PET-OMAD-S (machine-learned potential) predicts that rhenium (Fm-3m, no. 225) has a speed of sound (longitudinal, polycrystalline) of 5.158 km/s, an isotropic aggregate VS of 2.632 km/s and a Debye temperature from elastic wave velocities of 359.2 K. In the lab, Re (P63/mmc) shows a longitudinal speed of sound of 5.3 km/s and a transverse speed of sound of 2.89 km/s (ultrasonic). In the lab, Re (phase not stated) shows a Debye temperature of 430 K (calorimetric, from low-temperature heat capacity).

GFN1-xTB (tight binding) gives GeSi11 (Cm) a speed of sound (longitudinal, polycrystalline) of 7.777 km/s, an isotropic aggregate VS of 4.379 km/s and a Debye temperature from elastic wave velocities of 516.3 K.

DFT (r2SCAN) predicts that HgY (R-3m, no. 166) has a speed of sound (longitudinal, polycrystalline) of 3.288 km/s, an isotropic aggregate VS of 1.691 km/s and a Debye temperature from elastic wave velocities of 186.0 K.

MACE-MPA-0 (machine-learned potential) predicts that Li3Hg (Pm-3m) has a speed of sound (longitudinal, polycrystalline) of 2.947 km/s, an isotropic aggregate VS of 1.602 km/s and a Debye temperature from elastic wave velocities of 204.2 K.

PET-OMat-S (machine-learned potential) predicts that ε-FeSi-type nickel monosilicide has a speed of sound (longitudinal, polycrystalline) of 6.072 km/s, an isotropic aggregate VS of 2.509 km/s and a Debye temperature from elastic wave velocities of 375.3 K. Experimentally, NiSi (Pnma) has a Debye temperature of 497 K (single crystal, calorimetric, T^3 term of the low-temperature specific heat).

DFT-PBEsol gives Ti (Fm-3m) a speed of sound (longitudinal, polycrystalline) of 5.854 km/s, an isotropic aggregate VS of 2.789 km/s and a Debye temperature from elastic wave velocities of 366.2 K. Experimentally, Ti (P63/mmc) has a transverse speed of sound of 3.1 km/s (iodide titanium crystal bar). Experimentally, Ti (hcp, P63/mmc) has a Debye temperature of 430 K. Experimentally, Ti (phase not stated) has a longitudinal speed of sound of 6070 m/s (polycrystal, 293 K, isotropic, unbounded solid).

DFT-PBEsol predicts that CdCl2 (Pnnm) (remark: doubtful) has a speed of sound (longitudinal, polycrystalline) of 3.521 km/s.

MACE-MPA-0 (machine-learned potential) predicts that LiCa2Ga (Fm-3m) has a speed of sound (longitudinal, polycrystalline) of 4.586 km/s, an isotropic aggregate VS of 2.845 km/s and a Debye temperature from elastic wave velocities of 314.6 K.